Computed values

Compound & Symmetry & experiment & Functional & Remark & Volume per atom [Å³/atom] \\
\hline
orpiment (As2S3) & - & volume = 23.38 Å³/atom (diffraction) & vdW-DF3-opt2 & - & 23 \\
herzenbergite (SnS) & - & volume = 24.19 Å³/atom (diffraction) & r2SCAN0 & - & 26 \\
NaAsS2 & P21/c & volume = 23.13 Å³/atom (diffraction) & LAK & - & 24 \\
KOH & No. 14 & volume = 14.04 Å³/atom (diffraction) & PBE0 & - & 14 \\
rock salt LaSb & No. 225 & volume = 34.17 Å³/atom (diffraction) & rVV10 & - & 36 \\
rock-salt TiC & Fm-3m & volume = 10.13 Å³/atom (diffraction) & r²SCAN & - & 10 \\
Cu3Ba4Ge20 & No. 223 & volume = 22.53 Å³/atom (diffraction) & optB86b-vdW & - & 23 \\
Be3Al2Si6O18 & P6/mcc & volume = 11.64 Å³/atom (diffraction) & r2SCAN0 & - & 11 \\
Cs2HgSn3S8 & P212121 & volume = 30.25 Å³/atom (293 K, diffraction) & B3LYP & it relaxed far from the starting structure & 37 \\
L21 SnNiCu2 & - & volume = 13.26 Å³/atom (diffraction) & vdW-DF3-opt2 & - & 14 \\
BaGa4Se7 & Pc & volume = 26.01 Å³/atom (93 K, diffraction) & revPBE+D3 & - & 26 \\
L21 AlTiCo2 & - & - & r²SCAN & - & 12 \\